First-principles data

At the LC-ωPBE level, Mg2Si in Fm-3m (+2% biaxial strain in the (001) plane) shows a theoretical VBM–CBM gap of 4.2 eV. In the lab, unstrained Mg2Si (antifluorite, Fm-3m) shows a band gap of 0.77 eV (0 K, indirect).
According to HSE06, PtSeO₄ in I-4, no. 82 has a theoretical VBM–CBM gap of 2.9 eV.
According to LDA, PbTiS₂Se₂ in P3m1, no. 156 has a theoretical VBM–CBM gap of 0.0 eV.
At the rev-vdW-DF2 level, HfPdIn₂ in P4/mmm, no. 123 shows a theoretical VBM–CBM gap of 0.0 eV.
According to HSE06+D3, Li₂TeBr₆ in P-31m, no. 162 has a theoretical VBM–CBM gap of 3.1 eV.
At the PBEsol level, AgCu2SbO4 in I-42m shows a theoretical VBM–CBM gap of 0.0 eV.
At the PBEsol level, CdMoN₂ in P6₃mc, no. 186 shows a theoretical VBM–CBM gap of 0.0 eV.
According to vdW-DF2, ordered Fe₂As₀.₅P₀.₅ in Imma, no. 74 (remark: not the ground state) has a theoretical VBM–CBM gap of 0.0 eV.
At the HSE06+D3(BJ) level, SnPtS4 in P-3m1 (at 2 GPa) shows a theoretical VBM–CBM gap of 1.3 eV.
According to AM05, Ag₂InGaSe₄ in I-4, no. 82 (on the lattice of Ag2InGaS4) has a theoretical VBM–CBM gap of 0.7 eV. As measured, unstrained AgGa0.5In0.5Se2 (alloy, I-42d) has a band gap of 1.4 eV (optical transmission edge).
According to HSE06+D3, Hf₂ZrS₃Se₃ in P3m1, no. 156 (at 0.5 GPa) has a theoretical VBM–CBM gap of 0.9 eV.
According to PBEsol, Hg₄Zn₄Se₇S in P1, no. 1 (remark: doubtful: the gap is so narrow that the bands may be crossed or inverted) has a theoretical VBM–CBM gap of 0.1 eV.
At the AM05 level, InGa in P4/mmm shows a theoretical VBM–CBM gap of 0.0 eV.
According to HISS, CaAu₂Ge₂ in I4/mmm, no. 139 has a theoretical VBM–CBM gap of 0.0 eV.
According to HSE12s+SOC, Hf3Si2 in P4/mbm (+1% biaxial strain in the (001) plane, other dimensions held) has a theoretical VBM–CBM gap of 0.0 eV.
At the r²SCAN+SOC level, Fe₄Al₃ in I4/mmm, no. 139 shows a theoretical VBM–CBM gap of 0.0 eV.